DFT results

Experiment gives SrO (Fm-3m) at ambient pressure a volume of 17.19 Å³/atom (298 K, diffraction). rigid-ion Morse (force field) predicts that B2 SrO (at a pressure of 20 GPa) has a mean atomic volume of 13 A^3/atom.
PBEsol+DMFT predicts that RuW (Pm$\bar{3}$m) (in the TiRu lattice) has a long-time d-shell moment in the paramagnet (maximum over sites) of 0.344 Bohr magnetons, a largest instantaneous d-shell magnetic moment of 1.554 Bohr magnetons and a ratio of the quasiparticle effective mass to the band mass of 1.258.
r²SCAN predicts that SnPbCdZnRb$_4$ (Cm) has a theoretical lowest direct bandgap of 0.605 eV.
PBEsol gives In$_2$K$_2$S$_3$Te (C2) a hole effective mass m$_h$* harmonically averaged over directions of 0.700 m0.
Measurements on SiO2 (P3121) at ambient pressure find a volume of 12.62 Å³/atom (diffraction). Vashishta (force field) predicts that SiO$_2$ (Ama2) (at a pressure of 12 GPa) has a mean atomic volume of 11 A^3/atom.
r²SCAN predicts that Ru$_4$AgNi$_2$ (Imm2) has a mean density of states in a window of roughly ±0.2 eV centred on E$_F$ of 0.933 states/eV per atom.
LDA gives ZrPbN$_2$ (I$\bar{4}$2d) (remark: doubtful: it includes the strain energy of another functional's geometry) a formation energy from the elements of -0.7 eV per atom.
HSE06 gives Fe$_3$Pt$_2$Mn$_3$ (R$\bar{3}$m) (at a pressure of 4.5 GPa) (remark: not the ground state; doubtful: the run may have ended in a false, metastable or unconverged electronic or spin state) a net spin moment of 2.2 Bohr magnetons per atom.